Calculated properties

Q: What does DFT-PBEsol give for tetragonal Na2La2Si3O10 (space group I4/mmm) (-2.4% biaxial strain parallel to (001), zero out-of-plane strain)?
A: The computed smallest direct gap is 3.637 eV.

Task: estimate the DFT-PBEsol result for CuTaS3 (space group Pnma) (+2.4% biaxial strain in the (001) plane).
Answer: volume 19.6 Å³ per atom
In the lab, unstrained CuTaS3 (Pnma) shows a volume of 19.80 Å³/atom (diffraction).

Task: estimate the DFT-PBEsol result for TiO2 (space group P21/c) (on the lattice of HfO2) (remark: doubtful: a control may not isolate what it is meant to, or may not be quite as described).
Answer: lowest optical phonon at the zone centre (negative if imaginary) 22.59 cm⁻¹ and mean electronic relative permittivity 6.632
Experimentally, unstrained TiO2 (rutile, P42/mnm) has an electronic permittivity of 7.3 (square of refractive index).

Q: What does DFT (r2SCAN) give for monoclinic La2LuAlO6 (space group C2/m) (uniaxial strain ∥ [001]: -1.6%)?
A: The lattice constant a is 9.702 Å, the lattice constant b is 5.647 Å, the lattice constant c is 5.583 Å, the density is 7.532 g/cm³, the mean distance to the nearest neighbour is 2.029 Å and the shortest distance from O to its first shell of neighbours is 1.898 Å.